Simulation summary

crystal, symmetry, system, measured, method, remark, volume [Å³ per atom]
niobium phosphide NbP2, #12, (001) plane strained biaxially by -0.5%, -, HSE06 hybrid DFT, -, 15.6
InSrClBr2, #11, (001) plane strained biaxially by +2.4%, -, r2SCAN meta-GGA, -, 35.3
niobium nitride Nb4N5, #87, (001) plane strained biaxially by -1.6%, unstrained Nb4N5 (I4/m): volume = 11.28 Å³/atom (diffraction), r2SCAN meta-GGA, -, 11.0
vanadium platinum oxide VPtO4, #109, -, -, HSE06 hybrid DFT, not the ground state, 10.2